According to PBEsol, W$_{2}$C [P$\bar{3}$1m, No. 162] has a density of states within about 0.2 eV of the Fermi level of 0.568 states/eV per atom.

According to HSE06, Pb$_{3}$NiO$_{4}$ [R$\bar{3}$c, No. 167] has a net magnetic moment of 0.25 μB/atom.

At the PET-OMAD-S (machine-learned potential) level, HfTa$_{2}$N [P4/nmm, No. 129] (remark: without LO-TO splitting) shows a highest zone-center phonon frequency of 538 cm-1.

According to LDA, Ag$_{8}$Sn [I4/mmm, No. 139] has a volume of 16.7 Å³/atom.

At the PET-OMat-S+D3(BJ) (machine-learned potential) level, LiNbRhTl [F$\bar{4}$3m, No. 216] shows a shear modulus (Hill average) of 60.01 GPa, a Young's modulus (Hill average) of 158.3 GPa, an elastic constant C11 of 193.3 GPa, an elastic constant C12 of 121.8 GPa, an elastic constant C44 of 84.88 GPa and a Poisson's ratio (Hill average) of 0.319.

At the r2SCAN level, V$_{2}$Pd$_{2}$GeSi [Pmc2$_{1}$, No. 26] shows a longitudinal speed of sound in a polycrystal of 5.324 km/s, a transverse speed of sound in a polycrystal of 2.994 km/s and an elastic Debye temperature of 407.1 K.

According to LDA, AuC6F5 [Cmcm] has a formation energy of -0.69 eV/atom.

According to SCAN+rVV10, a sheet of Sn4Se3Te (+2.25% biaxial strain in its plane) has a mean electron effective mass of 0.19 m_e.

At the HISS level, Mg$_{14}$Si$_{5}$O$_{24}$ [Pbam, No. 55] (biaxial ε$_{∥}$ = +1%, (001) plane) shows a calculated smallest direct gap of 7.777 eV.

According to HSE06, HfTi$_{2}$Fe$_{3}$Ir$_{3}$Ga$_{3}$ [Imm2, No. 44] has a volume of 13.6 Å³/atom.

At the HSE06+BSE level, Sc$_{2}$Al$_{3}$BN$_{6}$ [R3, No. 146] (biaxial ε$_{∥}$ = +3%, (0001) plane) shows a binding energy of the lowest direct exciton of 0.583 eV, an energy of the lowest bright exciton of 3.916 eV and a refractive index at 589 nm with excitons of 2.528.

At the SOGGA level, HgSnGePAs [Pm] shows a density of states within about 0.2 eV of the Fermi level of 0.119 states/eV per atom.

According to HSE06, Ge2SeTe [Cm] (+3% biaxial strain in the (001) plane) has a volume of 26.3 Å³/atom.

According to PBEsol, Ca$_{2}$Fe$_{2}$Sn$_{2}$C [C2/m, No. 12] (lattice fixed to that of Ca$_{2}$Fe$_{2}$Ge$_{2}$C) has a mean distance to the nearest neighbour of 2.155 Å and a mean distance from the Sn site to its 3 nearest neighbours of 2.414 Å.

At the r2SCAN level, Cs$_{3}$SF [Pm$\bar{3}$m, No. 221] shows a volume of 36.1 Å³/atom.

According to HSE06, Y2AsPO6 [R3m] (on the lattice of Sc2AsPO6) has a mean distance to the nearest neighbour of 1.760 Å and a mean distance from the Y site to its first shell of neighbours of 2.122 Å.

According to r2SCAN+rVV10, 1T-HfSe$_{2}$ [P$\bar{3}$m1, No. 164] has a hole mass (harmonic mean over directions) of 0.323 m_e.

According to PBEsol, VRu [Imma] has a volume of 13.1 Å³/atom. As measured, VRu (Pm-3m) has a volume of 13.50 Å³/atom (diffraction).

According to MACE-MPA-0 (machine-learned potential), HfAu$_{5}$Zn$_{4}$ [P4/mmm, No. 123] (remark: without LO-TO splitting) has a highest zone-center phonon frequency of 143 cm-1.

At the r2SCAN+rVV10 level, VPt2SSe5 [P3m1] shows a volume of 20.4 Å³/atom.

At the LDA level, C6Cl2N2S4 [P21/c] (at 2 GPa) shows a calculated smallest direct gap of 0.729 eV.

At the PBEsol level, monoclinic RuScCa2O6 [#12] shows a volume of 11.8 Å³/atom.

At the OFR2 level, Cu$_{3}$AgCd$_{2}$Si$_{2}$S$_{8}$ [C2, No. 5] shows a mean electron effective mass of 0.19 m_e.

According to HISS, Ni8Mg [I4/mmm] (on the lattice of Ni8Al) has a density of states within about 0.2 eV of the Fermi level of 0.203 states/eV per atom, a spin polarisation near the Fermi level of -1.14 % and a largest spin moment on one atom of 0.795 μB.

At the r2SCAN level, CrCo$_{7}$ [P4/mmm, No. 123] ((001)-plane biaxial strain: +3%, cell clamped out of plane) (remark: doubtful) shows an energy relative to the unstrained cell of 19.72 meV/atom and a mean in-plane stress, positive in tension of 9.494 GPa.

At the r2SCAN level, Pt3Hg5 [Cmmm] (remark: doubtful) shows a formation energy of 0.11 eV/atom.

At the HSE06 level, Sr$_{3}$Sc$_{2}$O$_{5}$Te [P4/mmm, No. 123] shows a lattice constant a of 4.130 Å, a lattice constant c of 11.20 Å, a density of 4.873 g/cm³ and a mean distance to the nearest neighbour of 2.338 Å.

At the SCAN level, MgLa2SiO6 [R-3] (-3.6% biaxial strain in the (0001) plane) shows a calculated band gap of 4.22 eV.

According to WC, chalcopyrite CuGaS$_{2}$ [I$\bar{4}$2d, No. 122] ([110] axis strained uniaxially by -3%) has a calculated smallest direct gap of 0.782 eV. As measured, unstrained CuGaS2 (chalcopyrite, I-42d) has a band gap of 2.4 eV (direct).

According to r2SCAN-L, CaAgTe$_{2}$ [P4/mmm, No. 123] (lattice fixed to that of CaAgSe$_{2}$) has a calculated band gap of 0.00 eV.

At the PET-OMat-S (machine-learned potential) level, Sc$_{2}$HfZr$_{2}$Co$_{2}$ [P1, No. 1] ([100] axis strained uniaxially by +1%) shows a volume of 19.6 Å³/atom.

At the TPSSh level, β-TeO$_{3}$ ([1$\bar{1}$00]–[11$\bar{2}$0] shear strain: +2.25%) shows a calculated smallest direct gap of 2.479 eV.